MACE-MPA-0 (machine-learned potential) gives orthorhombic TaMoN2 (Imm2) a volume of 11 Å³/atom.
DFT-PBE predicts that a neutral Pt-on-Cu antisite (Pt_Cu) in L11 PtCu (32-atom cell, Pt-rich) has a formation energy of 0.0 eV.
PBE+D3 predicts that tetragonal CsPbCl2Br (P4/mmm) has a volume of 39 Å³/atom.
PW91 gives a neutral interstitial H atom (H_i) in corundum-type In2O3 (R-3c) (40-atom cell, O-rich) (remark: doubtful: it includes the strain energy of another functional's geometry) a formation energy of 0.9 eV.
vdW-DF gives I-site Br (Br_I) (site 2 of 2) in β-BiI (1 in 12) a calculated widest gap near the Fermi level of 0.828 eV and a calculated gap between filled and empty levels of 0.828 eV. In experiments on BiI (C2/m), the band gap is 0.12 eV (at 316 K, by angle-resolved photoemission, on a single crystal).
DFT-PBE predicts that SiGe (Fmmm) has a volume of 17 Å³/atom.
DFT-HSE06 gives orthorhombic Sr5CdO6 (Pmmm) a calculated widest gap near the Fermi level of 3.614 eV and a calculated gap between filled and empty levels of 3.614 eV.
DFT-PBEsol predicts that a (11-20) slab of MgZnSe2 (about 10 Å thick, with Te for the outermost Se) has a calculated band gap of 2.2 eV.
DFT-r2SCAN predicts that rhombohedral CdZn4S5 (R3m) has a hole mass (harmonic mean over directions) of 0.556 m_e.
DFT-PBEsol gives rhombohedral Li2TaNbO6 (R3) a lattice constant a of 5.136 Å and a lattice constant c of 13.79 Å.
DFT-PBE predicts that tetragonal Li2GaPTe (P4/mmm) (remark: doubtful) has a density of states within about 0.4 eV of the Fermi level of 0.213 states/eV per atom.
DFT-PBE gives the trigonal CaZn2As2 (11-20) surface (P-3m1) (4.2 Å film) a mean distance to the nearest neighbour of 2.566 Å, a distance between the film's outermost nuclei of 2.445 Å and a shortest distance between two atoms of 2.472 Å.